DFT results

GePd₄Si₃ (R3, no. 146); TPSS (remark: doubtful: it includes the strain energy of another functional's geometry); formation energy per atom: -0.39 eV atom⁻¹
HfNbCN (P3m1), on the lattice of TaNbCN; GGA-PBE; mean density of states in a window of roughly ±0.2 eV centred on EF: 0.679 states/eV per atom; average band velocity magnitude at EF: 3.672 10⁵ m/s
Al₅As₂P₃ (I4̄m2, no. 119); GFN1-xTB (tight binding); elastic stiffness constant C44: 44.00 GPa; Poisson's ratio (Hill): 0.289; Vickers hardness predicted by an empirical model: 5.089 GPa; longitudinal sound velocity vl (polycrystalline): 6.244 km/s; shear sound speed (polycrystalline): 3.398 km/s; elastic Debye temperature θD: 405.9 K
Li₂O₆TaV (R3, no. 146); MACE-MPA-0 (machine-learned potential); volume: 10.4 Å³/atom
Hf₃O₈Zr (P4̄m2, no. 115), +1.6% biaxial strain parallel to (110), zero out-of-plane strain; DFT-LDA; average nearest-neighbor distance: 2.058 Å; smallest first-neighbour distance of hafnium: 2.055 Å; largest Hf–ligand distance in the first coordination shell: 2.362 Å
C₅NNb₈ (Cmmm, no. 65), -1.5% biaxial strain parallel to (010), zero out-of-plane strain; DFT-LDA; mean density of states in a window of roughly ±0.4 eV centred on EF: 0.411 states/eV per atom; E(ε) − E(0): 13.60 meV per atom; average in-plane stress (tensile positive): -12.06 GPa
MgS₄Zn₃ (P3m1, no. 156); AM05; calculated minimum direct band gap: 2.277 eV [observed: Zn0.75Mg0.25S (alloy, P63mc): band gap = 3.95 eV (film, 300 K, optical transmission)]
4H-CSi, +1% uniaxial deformation along [0001]; GGA-PBE; conduction-band effective mass: 0.35 m₀ [observed: unstrained CSi (4H, P63mc): electron mass = 0.36 m_e (300 K)]
β-quartz O₂Si; r²SCAN (remark: doubtful: it includes the strain energy of another functional's geometry); formation energy per atom: -2.92 eV atom⁻¹ [observed: O2Si (alpha quartz, P3121): formation enthalpy = -910.94 kJ/mol]
WSiC2 (P3m1); PET-OMat-S (machine-learned potential); polycrystalline shear modulus in the Voigt-Reuss-Hill approximation: 74.68 GPa; polycrystalline Young's modulus (Hill): 201.2 GPa; elastic stiffness constant C11: 336.4 GPa; elastic stiffness constant C12: 144.2 GPa; elastic stiffness constant C13: 141.7 GPa; elastic stiffness constant C33: 468.1 GPa
AgInSe₂ (P3m1, no. 156); GGA-PBEsol; elastic stiffness constant C33: 73.87 GPa; elastic stiffness constant C44: 8.47 GPa; Poisson's ratio (Hill): 0.408; longitudinal sound velocity vl (polycrystalline): 3.337 km/s; shear sound speed (polycrystalline): 1.318 km/s; elastic Debye temperature θD: 147.2 K [observed: AgInSe2 (I-42d): longitudinal speed of sound = 3.3 km/s (by ultrasonic resonance interference, on a polycrystal), transverse speed of sound = 1.51 km/s (by ultrasonic resonance interference, on a polycrystal); AgInSe2 (chalcopyrite, I-42d): Debye temperature = 138 K (single crystal)]
alpha-OSn; PBE+D3(BJ); a: 3.838 Å; cell length c: 4.747 Å; ρ: 6.400 g/cm³; average nearest-neighbor distance: 2.243 Å; smallest first-neighbour distance of oxygen: 2.243 Å; largest O–ligand distance in the first coordination shell: 2.243 Å [observed: a = 3.81 Å (tP4), density = 6.446 g/cm³ (tetragonal)]